Calculated properties

Experimentally, unstrained PtMn (P4/mmm) has a volume of 14.66 Å³/atom (diffraction). PBEsol predicts that L10 PtMn (+1% biaxial strain in the (100) plane) has a V/N of 14.1 Å³ per atom.
r²SCAN predicts that In<sub>2</sub>B<sub>4</sub>P<sub>3</sub>Sb<sub>3</sub> (P3m1, trigonal) has a V/N of 19.2 Å³ per atom.